Simulation summary

We ran r2SCAN on Ba₃CdGe₂O₈ [P3̄m1] and found that its atomic volume is 15.9 Å³ per atom.

We ran r2SCAN on AlB2-type DyGa₂ and found that its atomic volume is 20.6 Å³ per atom. Experiment gives it a volume of 20.70 Å³/atom (diffraction).

We ran r2SCAN on Ba₂F₈Po [Imm2] and found that its atomic volume is 15.2 Å³ per atom.

When SrPtAs [I41md] is calculated with r2SCAN, the atomic volume is 23.2 Å³ per atom.

When Sc6MoAs2 [P-62m] is calculated with r2SCAN, the atomic volume is 20.6 Å³ per atom.

When CoSSe [P2₁3] is calculated with r2SCAN, the atomic volume is 15.5 Å³ per atom.

We ran r2SCAN on Cu₅MgSc₆ [Cmmm] and found that its atomic volume is 17.8 Å³ per atom.

We ran r2SCAN+rVV10 on Br₈K₃NaTl₄ [R3̄m] and found that its atomic volume is 34.4 Å³ per atom.

We ran r2SCAN on BaAg2SnGe [P4/nmm] and found that its atomic volume is 24.8 Å³ per atom.

When VIr2Pd [Amm2] is calculated with r2SCAN, the atomic volume is 13.9 Å³ per atom.

We ran r2SCAN on MnNb₂V₃ [R3̄m] and found that its atomic volume is 14.6 Å³ per atom.

When Al₄BaRhSi₂ [P4/mmm] is calculated with r2SCAN, the atomic volume is 19.1 Å³ per atom.

We ran r2SCAN+rVV10 on As₂KNaPb₂ [P3m1] and found that its atomic volume is 30.2 Å³ per atom.

We ran r2SCAN on Ca2Au3Ga6 [P-62m] and found that its atomic volume is 20.1 Å³ per atom.

When Al₂O₁₂P₃Tl₃ [Pnma] is calculated with r2SCAN, the atomic volume is 14.2 Å³ per atom.

We ran r2SCAN on Nb₁₄TaTi [Cmmm] and found that its atomic volume is 18.0 Å³ per atom.

We ran r2SCAN+U on CeF₈Na₂V [P2/m] and found that its atomic volume is 13.4 Å³ per atom.

We ran r2SCAN on P₃Pd₄Sr₂ [I4̄m2] and found that its atomic volume is 19.0 Å³ per atom.

When Bi₂Ga₂In₃ [C2/m] is calculated with r2SCAN+rVV10, the atomic volume is 27.4 Å³ per atom.

When Sc2AgAu2 [P4/mbm] is calculated with r2SCAN, the atomic volume is 19.7 Å³ per atom.

We ran r2SCAN on AlLaRu [Pnma] and found that its atomic volume is 20.7 Å³ per atom.

When GeHfPt₅ [P4/mmm] is calculated with r2SCAN, the atomic volume is 16.3 Å³ per atom.

We ran r2SCAN+U+rVV10 on Cl₆RuTi [P31m] and found that its atomic volume is 23.2 Å³ per atom.

We ran r2SCAN+rVV10 on As₄BaNa₂ [C2/c] and found that its atomic volume is 26.3 Å³ per atom.